Crystal  Space group  System  Method  Remark  Average volume per atom [Å^3/atom]  experiment
GaBAs2  P-4m2, #115  -  r²SCAN+D4  -  17.8  -
RhCoCuNi  C2  -  SevenNet-0 (machine-learned potential)  -  12.1  -
LiCo4Au2Cd  Pmmm  -  DFT-LDA  -  13.2  -
FeIrPtNi  P2/m, #10  -  GGA-PBEsol  not the ground state  13.0  -
ZrPtSi  P4222, #93  -  PET-OMAD-S (machine-learned potential)  -  18.9  ZrPtSi (Pnma): volume = 16.17 Å³/atom (295 K, diffraction)
ilmenite-type LiNbO3  R-3, #148  -  MACE-MPA-0 (machine-learned potential)  -  11.7  volume = 11.26 Å³/atom (diffraction)
TiReSe4  P-6m2, #187  at 0.5 GPa  PBE+D3(BJ)  -  20.1  -
B2 TiRu  Pm-3m  -  GGA-PBE  -  14.7  volume = 14.42 Å³/atom (diffraction)
Mn2Al2PbGe  P4mm, #99  -  MACE-MPA-0 (machine-learned potential)  -  16.9  -
Ir  -  at 4 GPa  MEAM (force field)  -  14.0  Ir (Fm-3m) at ambient pressure: volume = 14.15 Å³/atom (diffraction)
rock salt CrN  -  -  GGA-PBE  not the ground state  8.9  volume = 8.92 Å³/atom (diffraction)
SnGeSi10  Cm, #8  -  r²SCAN  -  21.3  -
MgGeO2  Cmc21, #36  -0.75% uniaxial strain along [010]  rev-vdW-DF2  -  12.0  -
Mg2AuAg  Fm-3m, #225  -3% biaxial strain in the (111) plane  revPBE  -  17.9  -
PdFeCo3Ni3  P4mm, #99  -  PET-OMat-S (machine-learned potential)  -  11.5  -
ordered Ge0.125Si0.875C  P3m1, #156  +1% uniaxial strain along [0001]  r²SCAN  -  10.6  -
Ti3GeO8  Pm, #6  -  r²SCAN  -  15.4  -
HfSi5N8  Pm, #6  -  PET-OMAD-S (machine-learned potential)  -  11.4  -
Cu3PS4  Pm, #6  +1.6% biaxial strain in the (001) plane  GGA-PBEsol  -  17.2  unstrained Cu3PS4 (Pmn21): volume = 17.52 Å³/atom (diffraction)
ZnIn  P-6m2, #187  -  DFT-LDA  -  19.7  -
Sr2Ti2O5Te  I422, #97  at 2 GPa  GGA-PBEsol  -  14.6  -
SiO2  C2  -3% uniaxial strain along [010]  GGA-PBEsol  -  17.0  unstrained SiO2 (P3221): volume = 12.58 Å³/atom (298 K, diffraction)
TaTiMo2  Cmm2  -  MACE-MPA-0 (machine-learned potential)  -  16.6  -
ordered Ga0.5Al1.5BAs3  Cm, #8  -1% biaxial strain in the (001) plane  GGA-PBE  -  19.8  -
Co4GeSi3  R3  at 12 GPa  GFN1-xTB (tight binding)  -  11.0  -
Mg6S5Se  P3m1, #156  -  PET-MAD-S 1.6 (machine-learned potential)  -  23.3  -
BiGaN2  P4/mmm, #123  -  PET-MAD-S 1.6 (machine-learned potential)  -  13.6  -
WRu3O8  P2/m, #10  +4.5% biaxial strain in the (001) plane  r²SCAN  -  10.9  -
VOF3  P41, #76  -  PBE+D3(BJ)  -  12.8  VOF3 (P21/c): volume = 13.02 Å³/atom (183 K, diffraction)
SnSi2CGe2  Imm2, #44  -  GGA-PBE  -  19.8  -
ordered Mg2Sn0.5Si0.5O4  P3m1, #156  +1.5% uniaxial strain along [0001]  revTPSS  -  11.5  -
AgPAsI  Pmm2, #25  -  GGA-PBEsol  -  22.7  -